Y2MgGe2 (No. 127); PET-OMat-S (machine-learned potential); volume per atom 22 Å3/atom
Fe2Ni2O (Cmmm), -0.75% uniaxial strain along [001]; GGA-PBEsol; volume per atom 11 Å3/atom
Cu2LaSi (No. 166); GGA-PBEsol; volume per atom 18 Å3/atom
B2 PtSc; DFT-LDA; volume per atom 17 Å3/atom; vs observed: volume = 17.45 Å³/atom (diffraction)
AuNa3I4 (No. 166); PBE+D3(BJ); volume per atom 31 Å3/atom
Au (No. 139); r²SCAN; volume per atom 18 Å3/atom; vs observed: Au (Fm-3m): volume = 16.96 Å³/atom (diffraction)
Al2GaB2N5 (No. 160), -1.2% uniaxial strain along [0001]; GGA-PBE; volume per atom 9 Å3/atom
cotunnite-type BaI2; GGA-PBEsol; volume per atom 40 Å3/atom; vs observed: volume = 42.18 Å³/atom (diffraction)